## Al2Pt9Mg (space group P4/mmm, tetragonal)
r²SCAN results
volume: 15 Å^3/atom

## Li3AtCl2 (space group Imm2)
r²SCAN results
volume: 25 Å^3/atom

## CrRuO4 (space group I41md)
r2SCAN+U results
volume: 10 Å^3/atom

## Mn3Ag4Te8 (space group R-3m, rhombohedral)
r2SCAN+rVV10 results
volume: 27 Å^3/atom

## Heusler InCu2Tb
r²SCAN results
volume: 18 Å^3/atom
measured: volume 18.10 Å³/atom (diffraction)

## Sr4NaSb3O12 (space group P21/c, monoclinic)
r²SCAN results
volume: 13 Å^3/atom

## Ga2AuMg8 (space group C2/m, monoclinic)
r²SCAN results
volume: 20 Å^3/atom

## In2Nd2BaO7 (space group P42/mnm, tetragonal)
r²SCAN results
volume: 15 Å^3/atom

## Co3Si (space group Fm-3m, cubic)
r²SCAN results
volume: 11 Å^3/atom

## YH2Br (space group R-3m, rhombohedral)
r2SCAN+rVV10 results
volume: 16 Å^3/atom

## V2EuCaO6 (space group Pmn21, orthorhombic)
r2SCAN+U results
volume: 11 Å^3/atom

## Sr2Pd3CuGe4 (space group P-4m2)
r²SCAN results
volume: 20 Å^3/atom

## Sc8GeAs3Se4 (space group R-3m, rhombohedral)
r²SCAN results
volume: 21 Å^3/atom

## Zn3MnZr2 (space group R-3m, rhombohedral)
r²SCAN results
volume: 17 Å^3/atom

## Pd3RhBa6 (space group P21/c, monoclinic)
r²SCAN results
volume: 37 Å^3/atom

## MgPbNaCl6 (space group P-31c, trigonal)
r2SCAN+rVV10 results
volume: 26 Å^3/atom

## C4H4IN3 (space group Cmce)
r2SCAN+rVV10 results
volume: 12 Å^3/atom
measured: volume 12.66 Å³/atom (295 K, diffraction)

## ThTl2As2O6 (space group C2/m, monoclinic)
r2SCAN+rVV10 results
volume: 20 Å^3/atom

## InTlCl2 (space group Amm2, orthorhombic)
r2SCAN+rVV10 results
volume: 29 Å^3/atom

## Rb3KZn2Pb2 (space group Pm)
r²SCAN results
volume: 40 Å^3/atom

## FrF2 (space group I4/mmm, tetragonal)
r²SCAN results
volume: 25 Å^3/atom

## Ga3Zn2Y (space group P-1, triclinic)
r²SCAN results
volume: 19 Å^3/atom

## CaAg2Au4Ga (space group R-3m)
r²SCAN results
volume: 19 Å^3/atom

## YSc2AgN (space group P4/mmm)
r²SCAN results
volume: 19 Å^3/atom